DFT results

[DFT (PBE)] Mn₂Fe₃Pt₄Ni₃ (space group Amm2, No. 38), +1.5% uniaxial strain parallel to [001]: net magnetization = 1.60 μB/atom
[rSCAN] Ca₃PI₃ (space group Pm3̄m, No. 221): directionally averaged hole effective mass (harmonic mean) = 0.434 m0
[MS2] TiAg (space group Pm3̄m, No. 221): net magnetization = 0.55 μB/atom
[MACE-MPA-0 (machine-learned potential)] ordered MgSn₀.₅Ge₀.₅O₃ (space group R3, No. 146), -1.6% uniaxial strain parallel to [11̄00]: strain energy per atom = 2.084 meV per atom, σ (uniaxial, tension positive) = -3.826 GPa
[r2SCAN+D3(BJ)-ATM] InAl₂BAs₄ (space group R3m, No. 160): atomic volume = 21.8 Å³/atom
[DFT-LDA] Ga2S3 (space group Imm2), at 6 GPa: unit-cell parameter a = 3.517 Å, unit cell dimension b = 10.52 Å, cell length c = 4.959 Å, mass per unit volume = 4.267 g/cm³, average nearest-neighbour interatomic distance = 2.205 Å, shortest bond length from S to its first coordination sphere = 2.172 Å; vs measured: Ga2S3 (Cc) at ambient pressure: density 3.7 g/cm³
[PBEsol0] CaFCl (space group P4/nmm, No. 129): calculated direct band gap = 7.802 eV
[PET-MAD-S 1.6 (machine-learned potential)] Al3PAsSb (space group P3m1), -1.5% biaxial strain in the (0001) plane: atomic volume = 23.6 Å³/atom
[PET-OMat-S (machine-learned potential)] PdPtCo2O4 (space group C2/m), +3% uniaxial strain along [001]: atomic volume = 10.7 Å³/atom
[DFT (PBEsol)] AuAsP₂Se₇ (space group C2, No. 5): atomic volume = 26.5 Å³/atom
[DFT (PBEsol)] B2 NaBr (remark: without LO-TO splitting): highest-frequency Γ mode without LO–TO splitting = 78 cm-1; vs measured: NaBr (Fm-3m): highest zone-centre phonon 135 cm⁻¹ (film, far-infrared transmission)
[DFT (PBEsol)] Li₆S₂HI (space group C2, No. 5), biaxially strained by +3% in the (001) plane: unit-cell parameter a = 6.863 Å, unit cell dimension b = 6.215 Å, cell length c = 8.805 Å, mass per unit volume = 2.081 g/cm³, average nearest-neighbour interatomic distance = 2.233 Å, shortest bond length from H to its first coordination sphere = 1.861 Å